Calculated properties

BeMgSe2 (Pna21) by r2SCAN+rVV10 → theoretical band gap 3.8 eV
KZr2Ni2Bi2Sb (P3m1), temperature: 300 by Boltzmann equation in PET-MAD, on a structure that the potential relaxed and DFT didn't → mean lattice thermal conductivity at 300 K by the Boltzmann equation in a learned potential 2.69 W/(m K), lattice thermal conductivity in its best direction at 300 K by the Boltzmann equation in a learned potential 3.66 W/(m K), lattice thermal conductivity in its worst direction at 300 K by the Boltzmann equation in a learned potential 0.74 W/(m K), ratio of the best direction's lattice thermal conductivity to the worst's at 300 K by the Boltzmann equation in a learned potential 4.94, mean lattice thermal conductivity with one isotope of each element at 300 K by the Boltzmann equation in a learned potential 2.71 W/(m K), mean width of the phonons, as a share of their frequency, at 300 K by the Boltzmann equation in a learned potential 1.20 %
Zn17Na2 (R-3m) by r2SCAN → volume 16 Å³ per atom
WAlC2 (P63/mmc), (10-13) surface by r2SCAN → surface energy 1.9 J/m²
Ca2CuZnAl2Sb2O12 (P42/n) by r2SCAN (remark: the magnetic order is undecided) → largest atomic moment 0.67 μB, magnetisation 0.06 T, lead of parallel spins over the best other order 0.0 meV per magnetic atom
NiGeO3 (R-3), temperature: 300 by Boltzmann equation in PET-OMat, on a structure that the potential relaxed and DFT didn't → share of the lattice thermal conductivity that is tunnelling between modes at 300 K by the Boltzmann equation in a learned potential 3.33 %, share of the heat-carrying phonons' scattering that is by four-phonon collisions at 300 K by the Boltzmann equation in a learned potential 2.4 %, free path beyond which half of the heat is carried at 300 K by the Boltzmann equation in a learned potential 48.6 nm, lattice thermal conductivity along a at 300 K by the Boltzmann equation in a learned potential 13.27 W/(m K), lattice thermal conductivity along b at 300 K by the Boltzmann equation in a learned potential 13.27 W/(m K), lattice thermal conductivity along c at 300 K by the Boltzmann equation in a learned potential 10.83 W/(m K)
tetragonal yttrium digermanate by r2SCAN+rVV10 → shear modulus 61 GPa, Young's modulus 160 GPa
ZrSiO4 (I41/amd), temperature: 300 by r2SCAN → lattice thermal conductivity along c at 300 K by the Boltzmann equation in r2SCAN 23.76 W/(m K) [measured: thermal conductivity = 4.05 W/(m K) (zircon, single crystal, along c, 311 K, natural mineral, high vacuum apparatus)]
In2BiS4 (P4/nnc) by r2SCAN, of the electrons alone, at long wavelengths → birefringence 0.005, refractive index 2.492
MoGeAs (Pnma) by HSE06 → density 8.53 g/cm³, energy above competing phases 195 meV/atom
vanadium(IV) oxide (Pnma), temperature: 300 by Boltzmann equation in PET-OMat, on a structure that the potential relaxed and DFT didn't → mean lattice thermal conductivity at 300 K by the Boltzmann equation in a learned potential 10.95 W/(m K), lattice thermal conductivity in its best direction at 300 K by the Boltzmann equation in a learned potential 15.62 W/(m K), lattice thermal conductivity in its worst direction at 300 K by the Boltzmann equation in a learned potential 8.00 W/(m K), ratio of the best direction's lattice thermal conductivity to the worst's at 300 K by the Boltzmann equation in a learned potential 1.95, mean lattice thermal conductivity with one isotope of each element at 300 K by the Boltzmann equation in a learned potential 10.96 W/(m K), mean width of the phonons, as a share of their frequency, at 300 K by the Boltzmann equation in a learned potential 2.81 % [measured: VO2 (P21/c): thermal conductivity = 3.5 W/(m K) (polycrystal, 99% dense, 295 K, laser flash)]
HfCu3O4 (C2/m) by r2SCAN+U → volume 13 Å³ per atom